crystal; space group; system; expt.; method; calculated smallest valence-to-conduction band separation at the same k-point [eV]
Ba2YInTe5; Cmc21; on the r2SCAN+rVV10 structure; band gap 1.36 eV (powder, diffuse reflectance); DD-r²SCANH with spin-orbit coupling; 1.43
K3B6O10Br; R3m; -; -; PBE0; 7.39
chalcopyrite AgFeSe2; I-42d; -; -; r²SCAN+rVV10; 0.94
SrCd2Sb2; P-3m1; r2SCAN+rVV10 optimized structure; -; G0W0@HSE06; 0.81
Na2ZnSn2S6; Fdd2; r2SCAN+rVV10 optimized structure; band gap 2.71 eV (orthorhombic); HSE06 hybrid DFT; 2.83
tetragonal BaMoO4; -; single point on the r2SCAN geometry; optical gap 4.3 eV (scheelite, powder, solid-state synthesis at 900 C, crystallite size 154 nm, UV-Vis absorption); DD-r²SCANH with spin-orbit coupling; 7.05
Pb4(BO3)2(SO4); P21/c; single point on the r2SCAN geometry; band gap 4.03 eV (monoclinic); B3LYP; 4.83
2-MnP4; -; -; MnP4 (monoclinic 8-layer (8L), C2/c): band gap 0.28 eV (single crystal, thermal gap, twice the resistivity activation energy, resistivity vs temperature); B3LYP; 2.07